{"formula": "α-Ti", "sg": "P63/mmc", "case": "+1.5% biaxial strain in the (0001) plane", "xc": "GFN1-xTB (tight binding)", "energy relative to the unstrained cell [meV/atom]": 7.797, "mean in-plane stress, positive in tension [GPa]": 3.667}
{"formula": "Al2As2InP", "sg": "I-4m2", "xc": "PET-OMat-S (machine-learned potential)", "remark": "without LO-TO splitting", "top optical phonon [cm-1]": 391}
{"formula": "MgO2Zn", "sg": "R-3m", "case": "+1.6% uniaxial strain along [1-100]", "xc": "PET-OMAD-S (machine-learned potential)", "remark": "without LO-TO splitting", "top optical phonon [cm-1]": 529}
{"formula": "AlGaO3", "sg": "R3m", "case": "+0.5% biaxial strain in the (0001) plane", "lab value": "AlGaO3 (alloy, R-3c): band gap = 6.45 eV (film, XPS energy-loss onset)", "xc": "GW (G0W0 from PBE)", "calculated band gap [eV]": 3.85}
{"formula": "Ruddlesden-Popper O4Sr2Ti", "lab value": "optical gap = 3.46 eV (from a Tauc plot for an indirect gap, at an unstated temperature, by diffuse reflectance, on a powder)", "xc": "DFT-PBE", "calculated band gap [eV]": 2.06}
{"formula": "vacancy-ordered double perovskite Br6Rb2Te", "xc": "DFT-PBEsol", "volume [Å³/atom]": 34.2}
{"formula": "antifluorite Li2Se", "sg": "Fm-3m", "xc": "PBEsol+SOC", "mean electron mass [m_e]": 0.37}
{"formula": "Al2C2Ta3Ti", "sg": "P3m1", "xc": "SevenNet-l3i5 (machine-learned potential)", "lowest optical phonon at the zone centre (negative if imaginary) [cm⁻¹]": 50.17}
{"formula": "MoN2Ti", "sg": "P-6m2", "xc": "PET-OMAD-S (machine-learned potential)", "energy of formation [eV/atom]": -1.24}
{"formula": "AlBN2", "sg": "R3m", "case": "-0.8% biaxial strain in the (0001) plane", "xc": "HSE06@PBE", "calculated band gap [eV]": 4.40}
{"formula": "GaIn2N3", "sg": "I4/mmm", "xc": "DFT-PBEsol", "remark": "doubtful: the gap is so narrow that the bands may be inverted", "hole mass (harmonic mean over directions) [m_e]": 0.872}
{"formula": "Li3NaS2", "sg": "Pn-3m", "xc": "PET-OMAD-S (machine-learned potential)", "energy of formation [eV/atom]": -1.22}
{"formula": "B2NP", "sg": "P-4m2", "case": "-1% biaxial strain in the (001) plane", "xc": "MS2", "remark": "doubtful", "mean electron mass [m_e]": 0.34}
{"formula": "RbO3Br", "sg": "R3m", "case": "-0.5% biaxial strain in the (0001) plane", "xc": "DFT-PBEsol", "lowest optical phonon at the zone centre (negative if imaginary) [cm⁻¹]": 75.52}
{"formula": "NRuW", "sg": "P4/nmm", "xc": "DFT-r2SCAN", "resistivity times mean free path, ρλ (along c) [10⁻¹⁶ Ω m²]": 17.70}
{"formula": "cadmium dolomite (C2CdMgO6)", "xc": "PET-OMAD-S (machine-learned potential)", "transverse speed of sound in a polycrystal [km/s]": 3.401, "elastic Debye temperature [K]": 520.1}